compound, symmetry, system, functional, calculated band-gap energy [eV], experiment
La3GaO6, Cmc2_1, -, HSE06 hybrid DFT, 5.48, -
barium tetratitanate (BaTi4O9), Pmmn, -, G0W0 with spin-orbit coupling, 4.68, band gap = 3.7 eV
BaIn6Sn, P4/mmm, -, r2SCAN meta-GGA, 0.00, -
Cu2SiS3, Cmc21, -, HSE06 hybrid DFT, 2.39, Cu2SiS3 (phase not stated): band gap = 2.56 eV
1T-NbTe2, P-3m1, no spin, r²SCAN+rVV10, 0.00, "NbTe2 (C2/m): band gap = 0 eV (a metal, no gap)"
CoBe3, I4/mmm, -, r²SCAN+rVV10, 0.00, -
ThTaN3, Pnma, -, HSE06 hybrid DFT, 1.53, -
CuGePSe, R3m, -, r2SCAN meta-GGA, 0.00, -
zirconium germanate (ZrGeO4), I4_1/a, -, PBE0, 6.59, -
MnN, F-43m, -, HSE06 hybrid DFT, 0.00, -
La3Ga8, Immm, -, r2SCAN meta-GGA, 0.00, -
LiGeS2, P-1, -, HSE06 hybrid DFT, 2.98, -
Co7NiSi16, Fm-3m, -, r2SCAN meta-GGA, 0.00, -
Ruddlesden–Popper Ba3Sn2O7, -, -, HSE06 hybrid DFT, 3.54, -
strontium orthoarsenate (Sr3(AsO4)2), R-3m, -, DD-r²SCANH with spin-orbit coupling, 7.99, -
ZnAlSbTe, R3m, -, DD-r²SCANH with spin-orbit coupling, 1.94, -